At the r2SCAN+rVV10 level, monoclinic CdGeP2S6 (Pc) shows an energy of formation of -0.4 eV per atom.
According to PBE, BaHf3P4 (R-3m) has a density of 7.91 g/cm³, an energy above competing phases of 48 meV/atom, a cohesive energy of 5.58 eV/atom and a states at Fermi level of 0.27 per eV per atom.
According to r2SCAN, tetragonal SnTlRh4Mg2 (I41/amd) has a volume of 16 Å³ per atom.
According to optB86b-vdW, tetragonal AuAgBr4 (I4/mcm) has a net moment of 0.0 μB per atom.
According to PBEsol, from the optical spectrum, hexagonal MoCaB4 (P6/mmm) (wavelength: 800, thickness: 10) has a plasma energy of the free electrons of 4.58 eV.
According to r2SCAN, orthorhombic Ta2SnPbS4 (Pmm2) (spin-unpolarized) has a theoretical band gap of 0.0 eV.
According to r2SCAN, orthorhombic Sn6NiLu2 (Cmmm) has a volume of 24 Å³ per atom. Experimentally, it has a volume of 23.24 Å³/atom (diffraction).
According to r2SCAN, BaHgSn (P63/mmc) has a width of the hyperbolic range of photon energy of 0.00 eV, a chroma C* of 10, a lightness L* of 73, a redness a* of 7, a yellowness b* of 7 and a share of sunlight that a flat surface absorbs of 49 %.
According to r2SCAN+rVV10, tetragonal ScCaGe (P4/nmm) has a density of 3.54 g/cm³, an energy above competing phases of 45 meV/atom, a cohesive energy of 4.25 eV/atom and a states at Fermi level of 0.14 per eV per atom.
At the r2SCAN+rVV10 level, monoclinic Ga2OSe2 (Cm) shows a density-of-states mass of the electrons of 0.19 mₑ, an electron mass in the lightest direction of 0.15 mₑ, an electron mass in the heaviest direction of 0.34 mₑ, an electrons' distance to the next band at their edge of 1.07 eV, a density-of-states mass of the holes of 1.06 mₑ and a hole mass in the lightest direction of 0.28 mₑ.
According to a calculation of effective masses (r2SCAN on HSE06's structure, without spin-orbit coupling), orthorhombic AgNa2As (Cmcm) has a hole mass in the lightest direction of 0.53 mₑ, a hole mass in the heaviest direction of 1.66 mₑ, a holes' distance to the next band at their edge of 0.48 eV, an electrons' least distance to the next band, among the states near their edge of 0.07 eV, a holes' least distance to the next band, among the states near their edge of 0.16 eV and a mean mass of the heavier carrier in r2SCAN of 0.71 mₑ.
At the r2SCAN+U level, elpasolite CoKCs2F6 (spin-unpolarized) shows a theoretical band gap of 3.8 eV.